Computed values

TaNb3As4Se4 (C2), at a pressure of 10 GPa | r2SCAN+SOC | theoretical electronic band gap: 0.00 eV
gamma-trisilicon tetranitride (Fd-3m) | HSE | theoretical electronic band gap: 4.81 eV; vs lab value: band gap 4.8 eV (c (cubic))
MoCl6 (P-31m), at a pressure of 0.5 GPa | evGW0@r2SCAN | theoretical electronic band gap: 2.71 eV
MnP-type PdGe (Pnma) | optPBE-vdW | theoretical electronic band gap: 0.00 eV
copper(II) aluminate spinel, uniaxial [001] strain of +1% | WC | theoretical electronic band gap: 0.00 eV
Fr2Pd2Br3Cl3 (R-3m) | r²SCAN (remark: doubtful: a missing or small moment may come from starting with too little spin, or none) | theoretical electronic band gap: 0.00 eV
uranium monoarsenide (P6_3/mmc), initialized in the NiAs-type phase | GGA-PBEsol | theoretical electronic band gap: 0.00 eV; vs lab value: UAs (Fm-3m): band gap 0 eV (a metal, no gap)
Sc8Pt4Cu2ZnCd (P2/m) | rev-vdW-DF2 | theoretical electronic band gap: 0.00 eV
Ba5ZnCd5 (Amm2) | GGA-PBEsol | theoretical electronic band gap: 0.00 eV
18R-stannic selenide (R-3m), at a pressure of 2 GPa | TM | theoretical electronic band gap: 0.55 eV; vs lab value: SnSe2 (P-3m1): band gap 1.0 eV (n-type)
CuAuSn (I4/mmm), +3.6% strain along [100], no Poisson relaxation | MS1 | theoretical electronic band gap: 0.00 eV
Zr3TiO8 (P-43m), ε_biax = +2.4% in the (001) plane | DD-r2SCANH | theoretical electronic band gap: 5.42 eV
NbCo2Ag (Fm-3m) | r²SCAN | theoretical electronic band gap: 0.00 eV
CdPbTe2 (P4/mmm) | HSE | theoretical electronic band gap: 0.00 eV
PuAl3 (Pm-3m), +1.5% biaxial strain in the (001) plane | HSE | theoretical electronic band gap: 0.00 eV
Ga2B3NAs4 (R3m) | r²SCAN | theoretical electronic band gap: 0.00 eV
In3B2Sb5 (I-4m2) | MVS | theoretical electronic band gap: 0.00 eV
PbMgAsO4F (C2/c), at the lattice parameters of CaMgAsO4F | mBJ | theoretical electronic band gap: 4.88 eV
beta-stannous selenide, uniaxial [001] strain of +2% | HSE06@PBE | theoretical electronic band gap: 0.53 eV; vs lab value: unstrained SnSe (orthorhombic distorted rock salt): band gap 0.9 eV (300 K, indirect)
cubic double perovskite Ba2UZnO6, ε_biax = +3% in the (001) plane | HISS | theoretical electronic band gap: 4.42 eV
Mo2GaC MAX phase, +6.75% shear, axes [1-100] and [11-20] | r²SCAN | theoretical electronic band gap: 0.00 eV; vs lab value: unstrained Mo2GaC (P63/mmc): band gap 0 eV (a metal, no gap)
TiZnAl (P6_3/mmc), +2% strain along [1-100], no Poisson relaxation | HSE | theoretical electronic band gap: 0.00 eV
ZrW3Si2 (Fmm2) | HSE | theoretical electronic band gap: 0.00 eV
HfWO5 (C2/m) | r²SCAN | theoretical electronic band gap: 2.26 eV
TaNbWMo (F-43m) | TM | theoretical electronic band gap: 0.00 eV
YLuIn2O6 (P-3m1) | r²SCAN | theoretical electronic band gap: 2.46 eV
Au2GaTe3 (Cc) | HSE | theoretical electronic band gap: 0.00 eV
Sc4HfTaCo6 (I4/mmm) | PBEsol+DMFT | theoretical electronic band gap: 0.00 eV
gamma-TiAl (P4/mmm), +2.25% uniaxial strain along [110], other dimensions held | GGA-PBEsol | theoretical electronic band gap: 0.00 eV; vs lab value: unstrained TiAl (phase not stated): band gap 0 eV (metallic, no gap)
Ga2SeS (Cm), uniaxial [100] strain of -1% | HSE06+D3 | theoretical electronic band gap: 2.07 eV
AlBAs2 (R3m) | GGA-PBEsol | theoretical electronic band gap: 0.44 eV
GeSb2Se2Te2 (R-3m), at a pressure of 2 GPa | TPSS | theoretical electronic band gap: 0.00 eV